{"formula": "SnI2", "sg": "C2/m", "case": "(201) surface, ending in I over I and Sn, from the bulk band edges", "xc": "HSE06 hybrid DFT", "ionization potential [eV]": 5.95, "observed": "SnI2 (C2/m): ionisation energy 5.64 eV (film, UPS)"}